First-principles data

Within DFT (r2SCAN), Ag1 Al1 Zn6 (P4/mmm) is found to have a rigidity modulus of 27.7 GPa, a modulus of elasticity in tension of 75.4 GPa, a Poisson's coefficient ν of 0.36, a density of 7.38 g cm⁻³, a K of 91.9 GPa and a universal anisotropic index of 0.46.

Within DFT (r2SCAN), Sb1 Sc5 Si2 (I4/mcm) is found to have a rigidity modulus of 50.7 GPa, a modulus of elasticity in tension of 127 GPa, a Poisson's coefficient ν of 0.25, a density of 4.03 g cm⁻³, a K of 85.5 GPa and a universal anisotropic index of 0.50.

Within r²SCAN+rVV10, C₈H₅NO₂ (P1̄) is found to have a rigidity modulus of 6.0 GPa, a modulus of elasticity in tension of 16.0 GPa, a Poisson's coefficient ν of 0.33, a density of 1.55 g cm⁻³, a K of 13.8 GPa and a universal anisotropic index of 5.7.

Experiment gives Sr(NH2)2 (anatase type, I41/amd) a density of 2.45 g/cm³ (pycnometry). Sr(NH2)2 (P21/c) was studied in DFT (r2SCAN), where its rigidity modulus equals 9.1 GPa, its modulus of elasticity in tension equals 24.6 GPa, its Poisson's coefficient ν equals 0.34, its density equals 2.45 g cm⁻³, its K equals 25.5 GPa and its universal anisotropic index equals 9.8.

Al1 Co1 Ru1 Sc1 (F4̄3m) was studied in DFT (r2SCAN), where its rigidity modulus equals 67.5 GPa, its modulus of elasticity in tension equals 173 GPa, its Poisson's coefficient ν equals 0.28, its density equals 6.80 g cm⁻³, its K equals 131 GPa and its universal anisotropic index equals 0.07.

Cr2 V2 W3 (R3̄m) was studied in DFT (r2SCAN), where its rigidity modulus equals 110 GPa, its modulus of elasticity in tension equals 280 GPa, its Poisson's coefficient ν equals 0.27, its density equals 12.9 g cm⁻³, its K equals 205 GPa and its universal anisotropic index equals 0.35.

Ge2 Sb2 Se5 (P3̄m1) was studied in r²SCAN+rVV10, where its rigidity modulus equals 27.6 GPa, its modulus of elasticity in tension equals 67.8 GPa, its Poisson's coefficient ν equals 0.23, its density equals 5.81 g cm⁻³, its K equals 39.1 GPa and its universal anisotropic index equals 1.1.

Co1 Pd4 Pt1 (C2/m) was studied in DFT (r2SCAN), where its rigidity modulus equals 70.6 GPa, its modulus of elasticity in tension equals 189 GPa, its Poisson's coefficient ν equals 0.34, its density equals 12.9 g cm⁻³, its K equals 193 GPa and its universal anisotropic index equals 0.80.

Within DFT (r2SCAN), As2 K1 Rh2 (I4/mmm) is found to have a rigidity modulus of 32.0 GPa, a modulus of elasticity in tension of 79.9 GPa, a Poisson's coefficient ν of 0.25, a density of 6.11 g cm⁻³, a K of 45.9 GPa and a universal anisotropic index of 2.1.

Within DFT (r2SCAN), YbRu (Pm-3m) is found to have a rigidity modulus of 48.1 GPa, a modulus of elasticity in tension of 127 GPa, a Poisson's coefficient ν of 0.32, a density of 12.3 g cm⁻³, a K of 118 GPa and a universal anisotropic index of 0.21.

B4 Ca1 Mo1 (P6/mmm) was studied in DFT (r2SCAN), where its rigidity modulus equals 197 GPa, its modulus of elasticity in tension equals 446 GPa, its Poisson's coefficient ν equals 0.13, its density equals 4.95 g cm⁻³, its K equals 200 GPa and its universal anisotropic index equals 0.16.

In experiments on CdAl2Se4 (I-4), the density is 4.54 g/cm³ (tetragonal, chalcopyrite type, calculated from X-ray cell) and the bulk modulus is 52.1 GPa (at room temperature, by high-pressure x-ray diffraction). defect chalcopyrite cadmium aluminum selenide was studied in r²SCAN+rVV10, where its rigidity modulus equals 21.4 GPa, its modulus of elasticity in tension equals 54.7 GPa, its Poisson's coefficient ν equals 0.28, its density equals 4.48 g cm⁻³, its K equals 40.9 GPa and its universal anisotropic index equals 1.2.

Within DFT (r2SCAN), Ba3Mg4Si4 (Immm) is found to have a rigidity modulus of 34.4 GPa, a modulus of elasticity in tension of 82.6 GPa, a Poisson's coefficient ν of 0.20, a density of 3.61 g cm⁻³, a K of 45.7 GPa and a universal anisotropic index of 0.12.

Li4Al3Ge3O12Br (P-43n) was studied in DFT (r2SCAN), where its rigidity modulus equals 30.1 GPa, its modulus of elasticity in tension equals 76.6 GPa, its Poisson's coefficient ν equals 0.27, its density equals 3.08 g cm⁻³, its K equals 55.6 GPa and its universal anisotropic index equals 0.67.

La1 Ni1 Si1 Sn1 (Cmcm) was studied in DFT (r2SCAN), where its rigidity modulus equals 49.0 GPa, its modulus of elasticity in tension equals 125 GPa, its Poisson's coefficient ν equals 0.27, its density equals 6.87 g cm⁻³, its K equals 90.5 GPa and its universal anisotropic index equals 0.25.

Bi4V2O11 (P21/c) was studied in DFT (r2SCAN), where its rigidity modulus equals 36.4 GPa, its modulus of elasticity in tension equals 87.7 GPa, its Poisson's coefficient ν equals 0.20, its density equals 7.53 g cm⁻³, its K equals 48.7 GPa and its universal anisotropic index equals 0.77.

HfZn4 (Imma) was studied in DFT (r2SCAN), where its rigidity modulus equals 47.0 GPa, its modulus of elasticity in tension equals 123 GPa, its Poisson's coefficient ν equals 0.31, its density equals 9.37 g cm⁻³, its K equals 107 GPa and its universal anisotropic index equals 0.45.

Al5 Ni1 Rh1 Sr1 (Imm2) was studied in DFT (r2SCAN), where its rigidity modulus equals 48.5 GPa, its modulus of elasticity in tension equals 121 GPa, its Poisson's coefficient ν equals 0.25, its density equals 4.42 g cm⁻³, its K equals 78.7 GPa and its universal anisotropic index equals 0.35.

Sr3Ir7Ga2 (R-3m) was studied in DFT (r2SCAN), where its rigidity modulus equals 68.6 GPa, its modulus of elasticity in tension equals 181 GPa, its Poisson's coefficient ν equals 0.32, its density equals 13.2 g cm⁻³, its K equals 165 GPa and its universal anisotropic index equals 0.24.

Al4 Ba2 Sn1 Zn3 (P4̄m2) was studied in DFT (r2SCAN), where its rigidity modulus equals 31.3 GPa, its modulus of elasticity in tension equals 78.3 GPa, its Poisson's coefficient ν equals 0.25, its density equals 4.97 g cm⁻³, its K equals 52.2 GPa and its universal anisotropic index equals 0.21.

MgFe3Rh4 (R-3m) was studied in DFT (r2SCAN), where its rigidity modulus equals 102 GPa, its modulus of elasticity in tension equals 261 GPa, its Poisson's coefficient ν equals 0.27, its density equals 9.15 g cm⁻³, its K equals 190 GPa and its universal anisotropic index equals 0.10.

Within DFT (r2SCAN), Ti1 W7 (P4/mmm) is found to have a rigidity modulus of 134 GPa, a modulus of elasticity in tension of 347 GPa, a Poisson's coefficient ν of 0.30, a density of 17.5 g cm⁻³, a K of 291 GPa and a universal anisotropic index of 0.06.

Within DFT (r2SCAN), As3 Ca1 Rh4 (P4/mmm) is found to have a rigidity modulus of 60.4 GPa, a modulus of elasticity in tension of 157 GPa, a Poisson's coefficient ν of 0.30, a density of 8.32 g cm⁻³, a K of 130 GPa and a universal anisotropic index of 0.34.

Within DFT (r2SCAN), ordered SrMg₀.₅Zn₁.₅ (Imm2) is found to have a rigidity modulus of 12.8 GPa, a modulus of elasticity in tension of 34.1 GPa, a Poisson's coefficient ν of 0.33, a density of 4.00 g cm⁻³, a K of 33.3 GPa and a universal anisotropic index of 0.57.